Within PBE+D3, HgGa2S4 in Ama2 (remark: doubtful: it includes the strain energy of another functional's geometry) is found to have an enthalpy of formation of -0.59 eV/atom.
ordered Hf0.5Zr0.5Ge in Pmmn was studied in MACE-MPA-0 (machine-learned potential) (remark: doubtful), where its elastic Debye temperature θ_D equals 286.9 K.
anatase TiO2 in I41/amd (+0.5% uniaxial strain along [110]) was studied in DFT (PBEsol), where its E(ε) − E(0) equals 0.147 meV per atom and its tension-positive uniaxial stress equals 0.833 GPa.
Within PET-OMat-S (machine-learned potential), CuPt-ordered GaAs0.5Sb0.5 in R3m is found to have an enthalpy of formation of -0.21 eV/atom.
YScAl2N4 in Pmm2 (-1.5% uniaxial strain along [100]) was studied in DFT-LDA, where its m_h* (harmonic average over directions) equals 0.429 m_e, its E(ε) − E(0) equals 3.395 meV per atom and its tension-positive uniaxial stress equals -6.912 GPa.
CoPt3Cu3 in Imm2 (+1.5% biaxial strain in the (001) plane) was studied in DFT (PBE), where its density of states N(E) averaged over approximately E_F ± 0.2 eV equals 1.150 states/eV per atom, its near-E_F spin polarization equals -42.55 % and its highest spin moment of any atom equals 1.810 μ_B.
Within SevenNet-l3i5 (machine-learned potential), ordered Hf0.125Zr0.75Ti0.125N in P2/m (+1.5% [010] uniaxial strain) is found to have a volume of 12.0 Å³/atom.
Within DFT (PBE), ordered Si0.5Sn0.5 in P-6m2 is found to have a volume of 27.5 Å³/atom.
Cd3Mg3S4Se2 in Cm (under +2.25% shear between [010] and [001]) was studied in AM05 (remark: doubtful), where its CBM effective mass equals 0.26 m_e.
Within WC, AgCuPdSb (silver copper palladium antimonide) in F-43m (in the unit cell of AgCuPdAl) is found to have a density of states N(E) averaged over approximately E_F ± 0.2 eV of 0.236 states/eV per atom and a mean Fermi velocity ⟨v_F⟩ of 9.877 10⁵ m/s.
Within DFT (PBEsol), RuCoSi2 (ruthenium cobalt silicide) in P4/mmm (external pressure of 6 GPa) is found to have a density of states N(E) averaged over approximately E_F ± 0.2 eV of 0.445 states/eV per atom.
Within HSE06 hybrid DFT, iron monosilicide (FeSi) in P6/mmm is found to have a total magnetic moment per atom of 1.10 μB/atom. Experiment gives FeSi (phase not stated) a saturation moment per atom of 0.1 μB (5 K, disordered alloy, per Fe atom, magnetisation measurements).
CaAg2NI in P4/mmm was studied in DFT (PBE), where its B_0 equals 60 GPa.
Within WC, TiNbAlC (titanium niobium aluminum carbide) in P-3m1 (remark: doubtful: the k-mesh, or the interpolation on it, may be too coarse) is found to have a density of states N(E) averaged over approximately E_F ± 0.2 eV of 0.293 states/eV per atom.
Within WC, HfSiC2 in P63mc is found to have a m_h* (harmonic average over directions) of 0.373 m_e.
An atomically thin sheet of HfSSe was studied in SCAN, where its E_vac − E_VBM equals 5.98 eV.
ordered AgGa0.5Al0.5O2 in P-6m2 ((10-10) biaxial strain, ε = -0.8%) was studied in DFT (PBE), where its E(ε) − E(0) equals 1.794 meV per atom and its mean biaxial stress (tension positive) equals -2.935 GPa.
Within DFT (PBE), CsAgF2 in R-3m is found to have a volume of 20.9 Å³/atom.
Within MACE-MPA-0 (machine-learned potential), Li2ScTaIr4 intermetallic in R-3m (remark: without LO-TO splitting) is found to have an ω_max(Γ) of 448 cm-1.
Within r2SCAN meta-GGA, RuCo2Si6 (ruthenium cobalt silicide) in P-3m1 is found to have an enthalpy of formation of -0.36 eV/atom.
Within DFT (PBE), LaOs4Sb12 in Im-3 is found to have a mass density of 9.360 g/cc, a mean nearest-neighbor separation of 2.704 Å, an a-axis lattice constant of 9.427 Å and a Sb-site bond length averaged over the 4 nearest neighbours of 2.823 Å. Experiment gives it a = 9.303 Å (X-ray diffraction).
Within r2SCAN meta-GGA, AuTlTe2 (gold thallium telluride) in I-4m2 (-2.25% biaxial strain in (001), no Poisson relaxation) (remark: without LO-TO splitting) is found to have an ω_max(Γ) of 135 cm-1.
ordered MgTe0.5S0.5 in Cm was studied in PET-OMat-S (machine-learned potential), where its enthalpy of formation equals -1.13 eV/atom.
Within DFT-LDA, MnCoAs4 in P2/m (-1% biaxial strain in the (001) plane) is found to have a density of states N(E) averaged over approximately E_F ± 0.2 eV of 0.469 states/eV per atom, a near-E_F spin polarization of -51.72 % and a highest spin moment of any atom of 0.556 μ_B.